DFT results

[r²SCAN with spin-orbit coupling] Sr2RhH5 (space group I4mm, #107): valence-band-edge valley splitting calculated with r²SCAN = 0.000 meV
[r²SCAN+rVV10] K2NbCl6 (space group P4/mnc): formation energy = -1.97 eV per atom [experimental value: K2NbCl6 (Fm-3m): formation enthalpy -1594 kJ/mol]
[r2SCAN] Sc2IrIn8 (space group P4/mmm, #123): modulus of rigidity = 27.5 GPa, Young's modulus E = 74 GPa
[HSE06] CsPaF6 (space group Cmme): calculated electronic band gap = 6.27 eV
[r2SCAN] enargite-type copper thiophosphate: modulus of rigidity = 39 GPa, Young's modulus E = 102 GPa
[r²SCAN+U] cubic double perovskite Sr2CrOsO6: volume = 11.9 Å³/atom
[r²SCAN+U] KMn2O4 (space group P21/m, #11): volumetric mass density = 3.73 g/cm³, E_compound − E_competing phases = -38 meV atom⁻¹
[r²SCAN+U fit to orders, mean field] CsFeO2 (space group Cc, #9), transition: Curie: Curie temperature TC in the mean-field approximation (energy-mapping method) = 1385 K
[HSE06 under pressure (with r²SCAN's cells and pressures)] AgAuF4 (silver tetrafluoroaurate) (space group I4/mcm, #140): dE_g/d(ln V) (HSE06) = 5.14 eV, HSE06 volume deformation potential of the minimum direct band gap = 5.10 eV
[r2SCAN] SrCrTeO6 (space group P312): mean binding energy of lithium atoms occupying interstitial voids = 3.17 eV per atom, volumetric strain ΔV/V0 due to filling with Li = 6.3 %, average lithium insertion voltage = 3.17 V, decomposition energy after filling with lithium (negative if stable) = 0.0 meV atom⁻¹, average voltage V_ave on Li uptake = 3.17 V
[r2SCAN] Y2NbBe4S (space group P-6m2): total magnetic moment per atom = 0.00 μB per atom
[r2SCAN] Lu6Co6Ni16Al (space group P3m1, #156): volumetric mass density = 9.74 g/cm³, E_compound − E_competing phases = 112 meV atom⁻¹, E_coh = 4.81 eV per atom, Fermi-level density of states = 0.73 per eV per atom
[optB86b-vdW] Si2H3F5 (space group R3m, #160): calculated Eg (direct) = 6.22 eV
[r2SCAN] NaLi3Au2Bi2 (space group Pm, #6): total magnetic moment per atom = 0.00 μB per atom
[r²SCAN+U, harmonic] Al2VO4(PO4) (space group P21212, #18): r2SCAN+U frequency of the lowest zone-center optical mode (imaginary reported as negative) = -26 cm^-1, r2SCAN+U maximum zone-center phonon frequency without the nonanalytic correction = 1186 cm^-1, wavenumber of the softest cell-doubling mode from r²SCAN+U (negative when imaginary) = -22 cm^-1, largest imaginary phonon frequency (r2SCAN+U, reported as negative, 0 if none) = -26 cm^-1, maximum phonon frequency ω_max calculated with r²SCAN+U = 1230 cm^-1
[r2SCAN] GdMoGe (space group P4/nmm, #129): formation energy = -0.52 eV per atom
[PBE] FeHf(BO3)2 (space group R-3, #148): volume = 10.3 Å³/atom
[r2SCAN] Rb3Au2 (space group P4/mbm, #127): total magnetic moment per atom = 0.09 μB per atom
[r²SCAN+rVV10] Ba2SbAs (space group P212121): volumetric mass density = 4.96 g/cm³, E_coh = 3.81 eV per atom
[r2SCAN] Gd2NbPt5Se (space group P4/nmm, #129): volumetric mass density = 14.09 g/cm³, E_compound − E_competing phases = 22 meV atom⁻¹, E_coh = 6.21 eV per atom, Fermi-level density of states = 0.28 per eV per atom
[r²SCAN+rVV10] TlAuF6 (space group P41212, #92): bulk modulus B = 41 GPa
[HSE06 with spin-orbit coupling] defect chalcopyrite cadmium indium telluride (space group I-4, #82): uniaxial spin fraction at the CB edge (HSE06) = 50 %, overall single-axis fraction of the CBM spin texture (HSE06) = 50 %, HSE06 VBM valley splitting = 0.000 meV, difference between the minimum direct gap and the fundamental gap (HSE06+SOC) = 0.00 eV
[r²SCAN+U+rVV10] MnSbF8 (space group C2/c): volumetric mass density = 4.26 g/cm³, E_compound − E_competing phases = 40 meV atom⁻¹
[r²SCAN+rVV10] Sn2C8(P2O7) (space group R-3, #148): volumetric mass density = 2.92 g/cm³, E_coh = 6.19 eV per atom, Fermi-level density of states = 0.003 per eV per atom
[r²SCAN+rVV10] orthorhombic perovskite ScVO3 (remark: the magnetic order is undecided): total magnetic moment per atom = 0.40 μB per atom
[r2SCAN] MnB4O6N (space group I-4m2): formation energy = -2.23 eV per atom
[HSE06] Rb2FeF6 (space group I4/mmm, #139): total magnetic moment per atom = 0.00 μB per atom
[r²SCAN+U] Gd5Cr3O12 (space group P-1, #2): formation energy = -3.25 eV per atom
[r²SCAN+U] CrOsO4 (space group I41md, #109): volumetric mass density = 8.14 g/cm³, Fermi-level density of states = 0.22 per eV per atom
[r²SCAN+rVV10] CsP (space group P212121): bulk modulus B = 18 GPa
[r²SCAN+U] monoclinic strontium iron tungstate: calculated Eg (direct) = 1.74 eV
[r2SCAN] Zr2Ni21B6 (space group Fm-3m, #225): volume = 10.0 Å³/atom [experimental value: volume 10.35 Å³/atom (diffraction)]